Simulation summary

Task: estimate the DFT-r2SCAN result for a hafnium substitutional on molybdenum (HfMo) (8-fold site) in Mo₆Cr₇ (space group R3̄m) (1 in 24).
Answer: lattice constant a 4.813 Å, lattice constant c 26.38 Å, mean distance from the doped site to its 8 nearest neighbours 2.748 Å and change in volume per atom 0.722 %

Q: What does DFT-HSE06 give for Na₂Ga₂GeS₆ (space group Fdd2)?
A: The lattice constant a is 12.56 Å, the lattice constant b is 22.75 Å and the lattice constant c is 7.413 Å.
In experiments on Na2Ga2GeS6 (Fdd2), a = 12.405, b = 22.73, c = 7.274 Å (single crystal, 293 K, single-crystal X-ray diffraction, on the paper's own axes).

Q: What does DFT-r2SCAN give for Ca₂PdAu (space group P4/mmm)?
A: The lattice constant a is 3.543 Å and the lattice constant c is 7.151 Å.

Task: estimate the DFT-r2SCAN result for a rhodium substitutional on silicon (RhSi) (6-fold site) in Pt₂Si₃ (space group P6₃/mmc) (1 in 18).
Answer: lattice constant a 3.909 Å, lattice constant c 12.03 Å, mean distance from the doped site to its 6 nearest neighbours 2.694 Å and change in volume per atom 0.126 %

Task: estimate the DFT-PBEsol result for Fe5GaAl4 (space group P4/mmm).
Answer: lattice constant a 2.849 Å, lattice constant c 14.21 Å, density 6.573 g/cm³, mean distance to the nearest neighbour 2.460 Å and shortest distance between two atoms 2.458 Å

Q: What does DFT-r2SCAN give for Li substituting for Pd in Nb2Pd (space group P4/nmm) (1 in 8)?
A: The lattice constant a is 3.294 Å, the lattice constant c is 9.360 Å, the mean distance from the doped site to its 14 nearest neighbours is 2.939 Å and the change in volume per atom is -0.423 %.

Task: estimate the DFT-HSE06 result for ordered In₀.₆Al₀.₄P₀.₈Sb₀.₂ (space group R3m).
Answer: lattice constant a 4.148 Å, lattice constant c 50.91 Å, density 4.229 g/cm³, mean distance to the nearest neighbour 2.503 Å and shortest distance between two atoms 2.359 Å

Task: estimate the DFT-r2SCAN result for Ca₂PtPd₃Si₄ (space group C222).
Answer: lattice constant a 5.834 Å, lattice constant b 5.875 Å and lattice constant c 10.14 Å

Q: What does DFT-PBEsol give for TaNi₁₄Zn (space group P4/mmm)?
A: The lattice constant a is 4.982 Å and the lattice constant c is 7.033 Å.

Q: What does DFT-r2SCAN give for Mg₆YAg₄ (space group P6̄m2)?
A: The lattice constant a is 8.560 Å and the lattice constant c is 3.670 Å.

Q: What does DFT-r2SCAN give for a tantalum substitutional on titanium (TaTi) (site 1 of 7) in Ti₁₃Nb₃ (space group Amm2) (1 in 26)?
A: The lattice constant a is 6.568 Å, the lattice constant b is 8.879 Å, the lattice constant c is 9.570 Å, the mean distance from the doped site to its 10 nearest neighbours is 2.859 Å and the change in volume per atom is 0.078 %.

Task: estimate the DFT-r2SCAN result for Ga substituting for Pt (next to 3 Cu and 9 Pt) in Pt6Pd2Cu (space group P-6m2) (16.7% Ga).
Answer: lattice constant a 2.746 Å, lattice constant c 20.56 Å, mean distance from the doped site to its 12 nearest neighbours 2.656 Å and change in volume per atom -0.708 %

Q: What does DFT-r2SCAN give for a platinum substitutional on nickel (PtNi) (site 1 of 2) in Ni₂Si (space group Pnma) (1 in 16)?
A: The lattice constant a is 5.046 Å, the lattice constant b is 3.719 Å, the lattice constant c is 7.014 Å, the mean distance from the doped site to its 13 nearest neighbours is 2.605 Å and the change in volume per atom is 2.809 %.

Task: estimate the DFT-HSE06 result for a sulfur substitutional on oxygen (SO) (site 2 of 2) in Ca₂MgO₃ (space group Immm) (1 in 15).
Answer: lattice constant a 3.286 Å, lattice constant b 4.817 Å, lattice constant c 9.895 Å, mean distance from the doped site to its 6 nearest neighbours 2.561 Å and change in volume per atom 5.671 %

Q: What does DFT-r2SCAN give for ZnWO₄ (space group P2/c)?
A: The lattice constant a is 4.674 Å, the lattice constant b is 5.725 Å, the lattice constant c is 4.913 Å and the β of the conventional cell is 90.58 °.
Experimentally, it has a = 4.68, b = 5.712, c = 4.933 Å (wolframite, powder x-ray diffraction, on the paper's own axes).

Task: estimate the DFT-PBEsol result for a (100)-cut slab of BaRhPdSb₂ (about 9 Å thick (on the ordered crystal's own axes)).
Answer: lattice constant a 4.695 Å, lattice constant b 10.44 Å, mean distance to the nearest neighbour 2.735 Å and height between the outermost atoms 7.309 Å

Task: estimate the DFT-r2SCAN result for ordered Cd₀.₅Zn₀.₅Se₀.₅Te₀.₅ (space group Pmm2).
Answer: lattice constant a 4.287 Å, lattice constant b 4.344 Å and lattice constant c 6.153 Å

Q: What does DFT-r2SCAN give for a cadmium substitutional on indium (CdIn) in ordered PdIn₀.₇₅Al₀.₂₅ (space group R3) (1 in 12)?
A: The lattice constant a is 7.369 Å, the lattice constant c is 8.703 Å, the mean distance from the doped site to its 13 nearest neighbours is 2.963 Å and the change in volume per atom is -0.137 %.

Q: What does DFT-r2SCAN give for a bismuth substitutional on cadmium (BiCd) in Cu₂CdSiS₂Se₂ (space group C2) (1 in 4)?
A: The lattice constant a is 11.69 Å, the lattice constant b is 5.647 Å, the lattice constant c is 5.716 Å, the mean distance from the doped site to its 4 nearest neighbours is 2.819 Å and the change in volume per atom is 1.425 %.

Task: estimate the DFT-HSE06 result for a sulfur substitutional on bromine (SBr) in Ba₂F₂BrI (space group P4mm) (1 in 4).
Answer: lattice constant a 4.524 Å, lattice constant c 8.245 Å, mean distance from the doped site to its 8 nearest neighbours 3.315 Å and change in volume per atom 0.108 %

Q: What does DFT-r2SCAN give for Lu₄CO₃ (space group Pm3̄m)?
A: The lattice constant a is 4.726 Å, the density is 11.95 g/cm³, the mean distance to the nearest neighbour is 2.363 Å and the mean distance from C to its 6 nearest neighbours is 2.363 Å.

Q: What does DFT-r2SCAN give for Ba₂Mg₆Sn₃ (space group P6̄2m)?
A: The lattice constant a is 8.841 Å, the lattice constant c is 4.842 Å, the density is 3.935 g/cm³, the mean distance to the nearest neighbour is 3.055 Å and the shortest distance between two atoms is 2.876 Å.

Task: estimate the DFT-r2SCAN result for K₃CrH₆ (space group Fm3̄m).
Answer: lattice constant a 8.478 Å

Task: estimate the DFT-r2SCAN result for a zinc substitutional on silicon (ZnSi) (site 1 of 2) in Nb₂IrPdSi₂ (space group Pmc2₁) (1 in 8).
Answer: lattice constant a 3.780 Å, lattice constant b 7.387 Å, lattice constant c 6.429 Å, mean distance from the doped site to its 9 nearest neighbours 2.618 Å and change in volume per atom 0.371 %